First-principles data

Formula; Symmetry; Case; Functional; Theoretical smallest direct gap [eV]; experimental value
orthorhombic MgSiN2; Pna2_1, No. 33; ε_biax = +2.25% in the (100) plane, all other strains zero; DFT-HSE06; 5.532; MgSiN2 (Pna21): smallest direct gap 6.35 eV (film, optical transmittance)
AlN; F-43m, No. 216; +1.5% strain applied along the [001] axis; DFT-HSE06; 5.502; AlN (F-43m): smallest direct gap 5.93 eV (film, spectroscopic ellipsometry)
ScAgCr2O8; I-4m2, No. 119; under an applied pressure of 2.5 GPa; DFT-PBEsol; 0.528; -
BeHg2ZnTe4; Pmm2, No. 25; -; GW (G0W0 from r²SCAN); 1.257; -